DFT results

With PBE, we obtain for ZnMgHF₃ (Cmcm) (remark: doubtful: it includes the strain energy of another functional's geometry) a formation enthalpy of -2.2 eV/atom. Calculations on GeBi₄Te₇ (P-3m1) with HSE06 yield a calculated direct gap E_g,dir of 0.750 eV. Experiment gives it a band gap of 0.21 eV (powder, temperature dependence of resistivity in the intrinsic region). Calculations on Al₄In₂P₃As₃ (Cm) with MACE-MPA-0 (machine-learned potential) yield a formation enthalpy of -0.4 eV/atom. With PBE, we obtain for AgMo₃ (Pm-3n) a bulk modulus of 223 GPa.